Calculated properties

Ti$_2$PtSe$_6$ (space group C2/m, #12), at 4.5 GPa by r2SCAN-L => density of states within about 0.2 eV of the Fermi level 0.147 states/eV per atom
MoPt$_2$ (space group Immm, #71), +2% biaxial strain in the (010) plane by r2SCAN+SOC => density of states within about 0.2 eV of the Fermi level 0.601 states/eV per atom, mean Fermi velocity 4.965 10⁵ m/s
Ti$_3$Pb (space group Pm$\bar{3}$m, #221) by r2SCAN+rVV10 => density of states within about 0.2 eV of the Fermi level 1.331 states/eV per atom, mean Fermi velocity 1.888 10⁵ m/s
Au2GaPb2 (space group Cmc21) by rev-vdW-DF2 => density of states within about 0.2 eV of the Fermi level 0.309 states/eV per atom
V$_2$Ni (space group I4/mmm, #139) by LDA => density of states within about 0.2 eV of the Fermi level 1.724 states/eV per atom, mean Fermi velocity 2.030 10⁵ m/s
SrMgZn$_2$Ga$_2$ (space group P$\bar{3}$m1, #164), on the lattice of SrMgAg2Ga2 by OFR2 => density of states within about 0.2 eV of the Fermi level 0.424 states/eV per atom
GeC (space group P3m1), on the lattice of SiC by r²SCAN => density of states within about 0.2 eV of the Fermi level 0.220 states/eV per atom
CdSnS (space group P21/m) by GGA-PBEsol => density of states within about 0.2 eV of the Fermi level 0.272 states/eV per atom, shear modulus (Hill average) 9.57 GPa, Young's modulus (Hill average) 26.16 GPa, Poisson's ratio (Hill average) 0.367, longitudinal speed of sound in a polycrystal 2.770 km/s, transverse speed of sound in a polycrystal 1.268 km/s
Ru$_4$PtGa$_5$ (space group P4/mmm, #123) by AM05 => density of states within about 0.2 eV of the Fermi level 0.703 states/eV per atom
InBi (space group P4/nmm, #129) by r²SCAN (remark: doubtful: it relaxed to a cell whose proportions differ from the given one's by over 8%) => density of states within about 0.2 eV of the Fermi level 0.233 states/eV per atom, mean Fermi velocity 6.116 10⁵ m/s
HfIrNiSi2 (space group Cccm), on the lattice of HfCoNiSi2 by GGA-PBEsol => density of states within about 0.2 eV of the Fermi level 0.362 states/eV per atom
TiVMoN$_3$ (space group P3m1, #156) by WC => density of states within about 0.2 eV of the Fermi level 0.511 states/eV per atom
Cr$_3$Cu (space group Cmmm, #65) by r²SCAN => density of states within about 0.2 eV of the Fermi level 0.775 states/eV per atom, mean Fermi velocity 3.782 10⁵ m/s, shear modulus (Hill average) 94.36 GPa, Young's modulus (Hill average) 250.4 GPa, Poisson's ratio (Hill average) 0.327, longitudinal speed of sound in a polycrystal 6.766 km/s
Ni$_3$AlSn$_2$ (space group P4/mmm, #123), at 2.5 GPa by r2SCAN-L => density of states within about 0.2 eV of the Fermi level 0.335 states/eV per atom
Mg$_2$ScAs$_2$ (space group P$\bar{3}$m1, #164) by LDA => density of states within about 0.2 eV of the Fermi level 0.458 states/eV per atom
B2 CoGa, +0.75% biaxial strain in the (111) plane by AM05 => density of states within about 0.2 eV of the Fermi level 0.710 states/eV per atom, mean Fermi velocity 2.653 10⁵ m/s, energy relative to the unstrained cell 1.639 meV/atom, mean in-plane stress, positive in tension 3.010 GPa
W$_2$Pt$_4$Ni$_3$ (space group C2/m, #12), -2.4% uniaxial strain along [100] by r²SCAN => density of states within about 0.2 eV of the Fermi level 0.442 states/eV per atom, energy relative to the unstrained cell 7.432 meV/atom, uniaxial stress, positive in tension -7.181 GPa
Ti$_3$NbC$_2$N$_2$ (space group R$\bar{3}$m, #166), at 3 GPa by GGA-PBEsol => density of states within about 0.2 eV of the Fermi level 0.359 states/eV per atom
BaSrAu$_3$ (space group Amm2, #38), at 2 GPa by r²SCAN => density of states within about 0.2 eV of the Fermi level 0.406 states/eV per atom
Ta$_2$MoS$_2$Se$_4$ (space group P3m1, #156) by vdW-DF2 => density of states within about 0.2 eV of the Fermi level 0.636 states/eV per atom
Ni$_5$Cu$_2$Sn (space group I4/mmm, #139) by vdW-DF-cx => density of states within about 0.2 eV of the Fermi level 0.948 states/eV per atom
CuInSn (space group P4mm), at 4 GPa by SCAN => density of states within about 0.2 eV of the Fermi level 0.360 states/eV per atom
UCu$_2$P$_2$ (space group P$\bar{3}$m1, #164), +1.5% biaxial strain in the (10-10) plane by HSE => density of states within about 0.2 eV of the Fermi level 0.022 states/eV per atom, spin polarisation near the Fermi level 99.29 %, largest spin moment on one atom 1.856 μB; vs experiment: unstrained UCu2P2 (P-3m1): ordered moment = 2 μB (for U)
Sr$_2$IrAl$_2$ (space group C2/m, #12) by PBEsol+SOC => density of states within about 0.2 eV of the Fermi level 0.647 states/eV per atom
Sc$_2$PdCu (space group P4/mmm, #123) by GGA-PBEsol => density of states within about 0.2 eV of the Fermi level 0.710 states/eV per atom, mean Fermi velocity 4.874 10⁵ m/s
Nb$_7$Mo (space group P4/mmm, #123), -1.5% biaxial strain in the (110) plane by HSE => density of states within about 0.2 eV of the Fermi level 0.988 states/eV per atom, energy relative to the unstrained cell 2.705 meV/atom, mean in-plane stress, positive in tension -1.291 GPa
UNiP$_2$ (space group P4/nmm, #129) by PBEsol+SOC => density of states within about 0.2 eV of the Fermi level 1.361 states/eV per atom, largest spin moment on one atom 0.911 μB, largest orbital moment on one atom, in size 1.199 μB
Cu7Pb (space group I4/mmm) by LDA => density of states within about 0.2 eV of the Fermi level 0.301 states/eV per atom
Ti$_3$FeCu (space group Fmmm, #69) by LDA => density of states within about 0.2 eV of the Fermi level 1.114 states/eV per atom
Ti$_2$TaC (space group P6$_3$/mmc, #194), at 20 GPa by r2SCAN+SOC => density of states within about 0.2 eV of the Fermi level 0.791 states/eV per atom
Hf$_4$CdGaN$_2$ (space group P$\bar{6}$m2, #187) by mBEEF => density of states within about 0.2 eV of the Fermi level 0.317 states/eV per atom
LaPtAuZn2 (space group P4/nmm) by GGA-PBEsol => density of states within about 0.2 eV of the Fermi level 0.557 states/eV per atom